1. CaBGeP (100) surface (space group No. 129), thickness t = 10.0 Å: MS2 calculated band gap E_g 0.0 eV
2. RhPtO4 (space group Cmmm), (010) surface, 6.4 Å film: SevenNet-0 (machine-learned potential) surface energy per unit area 0.8 J m-2
3. SnGe3 (space group No. 156), neutral vacant Ge site (site 5 of 6), cell size N_atoms = 32: DFT-LDA (remark: doubtful: a label or description may not fit the structure that was computed) density of states N(E) averaged over approximately E_F ± 0.4 eV 0.239 states/eV per atom
4. Zr3Si3N8 (space group R3), neutral N vacancy (next to 3 Si), 28-atom cell: r²SCAN0 calculated highest occupied to lowest unoccupied eigenvalue gap 0.000 eV
5. InAlN2 (space group No. 160), neutral Al on the In site, vs. pure elements, 28 atoms/cell: DFT-LDA (remark: doubtful: it includes the strain energy of another functional's geometry) energy of formation -2.9 eV
6. HfZrSi2 (100) surface (space group No. 14), thickness t = 12.2 Å: r²SCAN+SOC vacuum work function 4.3 eV
7. MgZnO2 (space group No. 8), Cu at the Zn position (site 2 of 3), on 1 of 9 sublattice sites: GGA-PBEsol substitutional energy 2.7 eV
8. Cu2NF (space group No. 115), neutral vacant Cu site, cell size N_atoms = 32: r²SCAN density of states N(E) averaged over approximately E_F ± 0.4 eV 0.367 states/eV per atom
9. HZO (space group No. 115), neutral vacant Zr site, cell size N_atoms = 48: r²SCAN average outward breathing displacement of the defect's nearest neighbours 0.026 angstrom, max. displacement of host atoms 0.229 angstrom
10. ScCu2InO4 (space group No. 164), neutral vacant In site, -1% biaxial strain in the (0001) plane, 32-atom supercell: r²SCAN cell spin magnetic moment 3 μB, largest single-site spin moment (m_max) 0.252 μB
11. Ga5P2As3 (space group No. 160): r²SCAN calculated band gap E_g 1.0 eV [expt.: GaAs0.6P0.4 (alloy, F-43m): band gap = 1.91 eV (300 K)]
12. TaMoN2 (space group No. 156), neutral H interstitial, cell size N_atoms = 32: GGA-PBEsol density of states N(E) averaged over approximately E_F ± 0.4 eV 0.371 states/eV per atom
13. ScIn2AlN4 (space group Cm): GGA-PBE calculated smallest direct gap 1.369 eV
14. Mg4Ti2SiGeO12 (space group No. 146): GGA-PBE density 4.018 g cm⁻³, average nearest-neighbor distance 1.895 angstrom, lattice constant a 5.011 angstrom, lattice constant c 27.68 angstrom, average nearest-neighbor distance around Ge (CN = 6) 1.931 angstrom, average nearest-neighbor distance around Si (CN = 6) 1.837 angstrom
15. Ta3HfMn2Sb2 (space group No. 6): GGA-PBEsol (remark: doubtful: it includes the strain energy of another functional's geometry) Ta3Mn3Sb2–Ta3Hf3Sb2 mixing energy (Pmm2 endmembers as reference) -52.37 meV per atom
16. A-type Y2O3 (space group P-3m1), (11-20) surface, 5.5 Å film: HSE06@PBE calculated smallest direct gap 3.755 eV [expt.: bulk Y2O3 (Ia-3): band gap = 5.6 eV (approximate value)]
17. marcasite-type nickel diarsenide, Cu at the Ni position, on 1 of 8 sublattice sites: PET-OMat-S (machine-learned potential) substitutional energy 1.1 eV
18. HfTiN2 (space group P4/mmm), (110) surface, 6.6 Å film: rev-vdW-DF2 surface energy per unit area 1.7 J m-2
19. Ta2Co (space group I4/mcm), Fe substituting for Co, under -1% of biaxial strain in the (001) plane, 12.5% Fe: GGA-PBE density of states N(E) averaged over approximately E_F ± 0.4 eV 0.947 states/eV per atom
20. β-cobalt: PET-OMat-S (machine-learned potential) atomic volume 11 Å^3/atom [expt.: volume = 11.17 Å³/atom (diffraction)]
21. Ga2PAs (space group P-4m2), (100) surface, 17.7 Å film: PET-OMat-S (machine-learned potential) surface energy per unit area 0.6 J m-2
22. Sr3CrN3 (0001) surface (space group No. 176), thickness t = 7.8 Å: PET-OMat-S (machine-learned potential) surface energy per unit area 0.5 J m-2
23. Nb2N3 (space group No. 164): DFT-LDA (remark: doubtful: it includes the strain energy of another functional's geometry) formation enthalpy -1.5 eV/atom
24. cesium silver indium bromide (space group No. 139), neutral vacant Cs site, vs. pure elements, 30 atoms/cell: PBE+D3(BJ) (remark: doubtful: it includes the strain energy of another functional's geometry) energy of formation 5.1 eV